Computed values

Q: What does HSE06 give for Tl₂PdI₄ [P2₁/c]?
A: The calculated minimum direct band gap is 1.69 eV.

Q: What does HSE06 give for YbSbO₄ [I4₁md]?
A: The calculated minimum direct band gap is 2.76 eV and the mass density is 7.69 g/cm³.

Q: What does r²SCAN+U+rVV10 give for VBrCl [Pbcm]?
A: The calculated minimum direct band gap is 2.53 eV.

Q: What does HSE06 give for Ca(BH₄)₂ [I4̄2d]?
A: The calculated minimum direct band gap is 7.63 eV, the mass density is 0.66 g/cm³ and the energy above the convex hull of competing phases is 20 meV atom⁻¹.
Measurements on Ca(BH4)2 (phase not stated) find a density of 1.069 g/cm³.

Q: What does HSE06 give for Na₄SiO₄ [P4̄3n]?
A: The calculated minimum direct band gap is 5.46 eV, the mass density is 2.79 g/cm³ and the energy above the convex hull of competing phases is 38 meV atom⁻¹.
In experiments on Na4SiO4 (P-1), the density is 2.5 g/cm³.

Task: estimate the HSE06+D3 result for RbLa₂I₄Br [I4/mcm].
Answer: calculated minimum direct band gap 0.79 eV and mass density 5.72 g/cm³

Q: What does HSE06 give for HgB₂S₄ [I4̄]?
A: The calculated minimum direct band gap is 3.12 eV.

Task: estimate the HSE06 result for Cu₅Ti₂I₁₃ [P1].
Answer: calculated minimum direct band gap 1.11 eV

Q: What does HSE06 give for CeLuPaO6 [Cmcm]?
A: The calculated minimum direct band gap is 3.54 eV and the mass density is 9.35 g/cm³.

Q: What does HSE06 give for CsVI₃ [P6₃/mmc]?
A: The calculated minimum direct band gap is 3.80 eV.

Q: What does HSEsol give for NaBaInP₂ [I4̄m2]?
A: The calculated minimum direct band gap is 0.95 eV and the mass density is 4.59 g/cm³.

Q: What does r²SCAN+rVV10 give for Cs₂AgPS₄ [P2₁/m]?
A: The calculated minimum direct band gap is 2.34 eV.

Task: estimate the r2SCAN result for CsHfF₅ [C2/m].
Answer: calculated minimum direct band gap 7.39 eV

Q: What does HSE06 give for Cd(NH₂)I [Pmm2]?
A: The calculated minimum direct band gap is 2.61 eV.

Task: estimate the HSE06 result for Ga₂Se₂S [Cc].
Answer: calculated minimum direct band gap 2.26 eV

Task: estimate the HSE06 result for LiBeSb [P6₃mc].
Answer: calculated minimum direct band gap 1.77 eV

Task: estimate the PBE+D3 result for AsF₃ [Pnma].
Answer: calculated minimum direct band gap 5.38 eV

Task: estimate the HSE06 result for LiOH·H2O [Cmc21].
Answer: calculated minimum direct band gap 6.76 eV

Q: What does HSE06 give for Sr₂SiS₄ [Fd3̄m]?
A: The calculated minimum direct band gap is 1.58 eV.
Measurements on Sr2SiS4 (monoclinic P21/m) find a band gap of 4.35 eV (powder, diffuse reflectance).

Task: estimate the HSE06 result for Ba₂YbI₆ [P6̄2m].
Answer: calculated minimum direct band gap 2.48 eV

Task: estimate the r2SCAN result for Cs₂O [P2₁/c].
Answer: calculated minimum direct band gap 1.65 eV
Experimentally, Cs2O (R-3m) has a smallest direct gap of 2.2 eV (powder, 4.2 K, optical absorption).

Q: What does HSE06 give for FeSbO₄ [P2₁/c]?
A: The calculated minimum direct band gap is 3.52 eV.

Task: estimate the r²SCAN+U result for K₂Ni₂F₉ [P1].
Answer: calculated minimum direct band gap 0.51 eV

Q: What does HSE06 give for NaAl(CN₂)₂ [R3̄m]?
A: The calculated minimum direct band gap is 5.46 eV, the mass density is 2.52 g/cm³ and the energy above the convex hull of competing phases is 105 meV atom⁻¹.

Task: estimate the HSE06 result for CaZn(CO₃)₂ [R32].
Answer: calculated minimum direct band gap 6.36 eV and mass density 3.39 g/cm³
As measured, CaZn(CO3)2 (minrecordite, R-3) has a density of 3.45 g/cm³.

Q: What does HSE06 give for NaIn₄Br₅ [Immm]?
A: The calculated minimum direct band gap is 1.77 eV.

Task: estimate the HSE06 result for NaYSe₂ [P2/m].
Answer: calculated minimum direct band gap 2.18 eV

Q: What does HSE06 give for Sr2Pb3F10 [R-3m]?
A: The calculated minimum direct band gap is 6.06 eV.

Task: estimate the r²SCANh result for Mg2NbO3(BO3) [R3].
Answer: calculated minimum direct band gap 5.91 eV and mass density 4.10 g/cm³

Q: What does HSE06 give for pyrite-type SiO2 [Pa-3]?
A: The calculated minimum direct band gap is 6.47 eV.
Experiment gives SiO2 (P42/mnm) an optical gap of 8.75 eV (single crystal, 290 K, optical absorption threshold).

Task: estimate the r²SCAN+rVV10 result for Mg2MnPCl3 [P3m1].
Answer: calculated minimum direct band gap 0.72 eV

Q: What does HSE06 give for NaLi₂PS₄ [P4̄2m]?
A: The calculated minimum direct band gap is 4.40 eV, the mass density is 1.33 g/cm³ and the energy above the convex hull of competing phases is 6 meV atom⁻¹.